Simulation summary

compound; symmetry; case; measured; functional; remark; result
WC-type niobium mononitride; -; (0001) biaxial strain, ε = -1.5%; -; r2SCAN meta-GGA; -; "density of states within about 0.2 eV of the Fermi level 0.079 states/eV per atom; energy relative to the unstrained cell 12.39 meV/atom; mean in-plane stress, positive in tension -12.18 GPa"
RuNbO4; P21/c; -; -; DFT (PBE); -; formation energy -1.85 eV/atom
Ga3B3As2Sb4; Cm, monoclinic; -; -; DFT (PBEsol); -; "density 5.770 g/cm³; mean distance to the nearest neighbour 2.282 Å; lattice constant a 20.21 Å; lattice constant b 3.872 Å; lattice constant c 6.825 Å; β of the conventional cell 108.8 °"
B2NSb; P3m1, trigonal; -; -; DFT (PBEsol); -; "density 5.521 g/cm³; mean distance to the nearest neighbour 1.780 Å; lattice constant a 3.180 Å; lattice constant c 5.405 Å; mean distance from the Sb site to its 4 nearest neighbours 2.189 Å"
Tl4Ga4Se6TeS; Amm2, orthorhombic; -; -; DFT (PBE); -; formation energy -0.54 eV/atom
bcc cobalt metal; -; -; Co (Fm-3m): volume = 11.13 Å³/atom (diffraction); DFT-LDA; -; volume 10.2 Å³/atom
Bi2GaSbTe6; -; 2D sheet; -; DFT (PBEsol); -; electron affinity 4.81 eV
tantalum mononitride; P-62m, hexagonal; -; TaN (phase not stated): formation enthalpy = -58.2 kcal/mol (298 K); r2SCAN meta-GGA; -; formation energy -1.36 eV/atom
SmMn2Si2 (samarium manganese silicide); I4/mmm, tetragonal; (001) biaxial strain, ε = -2%; -; DFT-LDA; -; "density of states within about 0.2 eV of the Fermi level 2.392 states/eV per atom; spin polarisation near the Fermi level 80.14 %; largest spin moment on one atom 5.378 μB"
intermetallic OsGa3; P4_2/mnm, tetragonal; -; -; vdW-DF-cx; -; hole mass (harmonic mean over directions) 0.365 m_e
Ga6Al2P7As; P3m1, trigonal; under biaxial strain of +2.25% in the (0001) plane, other dimensions fixed; -; DFT (PBEsol); -; mean electron effective mass 0.17 m_e
In3PAs2; C222_1, orthorhombic; -; -; DFT (PBEsol); -; volume 27.1 Å³/atom
NaLi3H4 (sodium lithium hydride); Pmmm, orthorhombic; (100) biaxial strain, ε = +0.75%; -; DFT-LDA; -; hole mass (harmonic mean over directions) 0.614 m_e
SnSi4Ge5; Imm2, orthorhombic; -; -; DFT-LDA; -; calculated smallest direct gap 0.300 eV
GeSi5N8; Pm; -1.2% biaxial strain in the (100) plane; -; DFT (PBEsol); -; "lowest optical phonon at the zone centre (negative if imaginary) 149.5 cm⁻¹; mean electronic relative permittivity 4.419; long-wavelength refractive index (mean over directions) 2.102"
Ge2Bi2Te5; R3m; +2.25% biaxial strain in the (0001) plane; -; PBE0; doubtful: the step to a band edge, which was taken from another method's bands, may not hold here; calculated band gap 0.69 eV